When CsPbBr3 (P4/mbm) (-3% uniaxial strain along [100]) is calculated with GGA-PBEsol, the atomic volume is 38.9 Å³ per atom. Experiment gives unstrained CsPbBr3 (Pnma) a volume of 39.66 Å³/atom (293 K, diffraction).
When PdNiPt5Si2 (I-4m2, No. 119) (-0.5% (001) biaxial strain) is calculated with r2SCAN meta-GGA, the atomic volume is 15.8 Å³ per atom.
We ran DD-r2SCANH on germanium(IV) oxide (GeO2) (C2/m, No. 12) and found that its calculated band-gap energy is 9.02 eV. Experiment gives GeO2 (rutile, P42/mnm) a band gap of 4.68 eV.
When AlPtW6 (Pm-3, No. 200) is calculated with r2SCAN meta-GGA, the formation enthalpy is -0.05 eV atom⁻¹.